Computed values

AgScSTe in P1, on the lattice of AgInSTe
functional: PBE
computed energy gap: 1.24 eV

Cu2SSe in P4mm, on the lattice of Fe2SSe
functional: r2SCAN
computed energy gap: 0.00 eV

Zr6NiTe2 in P-62m, +2.4% biaxial strain in the (0001) plane
functional: PBEsol
computed energy gap: 0.00 eV

Ta3Mo3ZnGe in R3, +1.6% uniaxial strain along [0001]
functional: PBE
computed energy gap: 0.00 eV

Cu4TiS4 in I-42m, at 5 GPa
functional: HSE03
computed energy gap: 2.21 eV

InGaAl2N4 in P-42m
functional: r2SCAN+D3(BJ)
computed energy gap: 2.42 eV

SnSiO4 in Cmmm
functional: GW (G₀W₀@PBE)
computed energy gap: 4.14 eV

Sn3Ge3N8 in R3
functional: r2SCAN
computed energy gap: 0.79 eV

InGaAs2 in P3m1
functional: PBE0
computed energy gap: 1.05 eV
experimental value: Ga0.5In0.5As (alloy): band gap 0.8 eV (polycrystal, 100 K, direct, n = 5e16 to 2.5e18 cm-3, photoconductivity)

PbBr2 in Cmce
functional: HSE06
remark: doubtful: a label or description may not fit the structure that was computed
computed energy gap: 3.40 eV
experimental value: PbBr2 (Pnma): band gap 4.1 eV (8 K, two-photon excitation spectroscopy)

NaBiO3 in R-3c
functional: HSE06@PBE
computed energy gap: 1.31 eV
experimental value: NaBiO3 (R-3): band gap 2.53 eV

NdRuO3 in Pm-3m, on the lattice of NdCoO3
functional: PBE
computed energy gap: 0.00 eV

AuInSSe in R3m, at 2 GPa
functional: PBE
computed energy gap: 0.00 eV

B2NP in Amm2, at 2 GPa
functional: r2SCAN+D4
computed energy gap: 1.01 eV

ScAlN2 in P3m1
functional: SCAN
computed energy gap: 3.67 eV

H4SnN2F2 in C2/m, +2.25% shear strain between [001] and [010]
functional: LDA
computed energy gap: 3.10 eV